Calculated properties

MS1 gives Cd<sub>2</sub>SiGeP<sub>4</sub> (space group I-4) an atomic volume of 22 A^3/atom. r2SCAN+D3(BJ) predicts that BiSbAs<sub>2</sub>Se<sub>2</sub> (space group C2/m) has an atomic volume of 27 A^3/atom. r2SCAN predicts that PtCu<sub>3</sub> (space group P6<sub>3</sub>/mmc) has an atomic volume of 12 A^3/atom. PET-OMat-S (machine-learned potential) gives Y2Cr2CoAl (space group C2/m) an atomic volume of 18 A^3/atom. PBEsol predicts that NaTcCl6 (space group R-3m) has an atomic volume of 29 A^3/atom. PBEsol gives TaTi2NbAl4 (space group I4/mmm) an atomic volume of 16 A^3/atom. HSE06 predicts that LuTlPo2 (space group R-3m) has an atomic volume of 36 A^3/atom. PBEsol gives TiNb<sub>2</sub>C (space group P6<sub>3</sub>/mmc) an atomic volume of 15 A^3/atom. Experimentally, BaTiO3 (R3m) has a volume of 12.84 Å³/atom (diffraction). rigid-ion Morse (force field) gives barium titanium oxide (space group C2/m) an atomic volume of 17 A^3/atom. r2SCAN gives InGaAl₈N₄P₆ (space group No. 8) an atomic volume of 17 A^3/atom. PET-MAD-S 1.6 (machine-learned potential) predicts that MgCd<sub>4</sub>Se<sub>2</sub>Te<sub>3</sub> (space group R3m) has an atomic volume of 32 A^3/atom. MACE-MPA-0 (machine-learned potential) gives Zn<sub>4</sub>CdS<sub>3</sub>Se<sub>2</sub> (space group Immm) an atomic volume of 19 A^3/atom.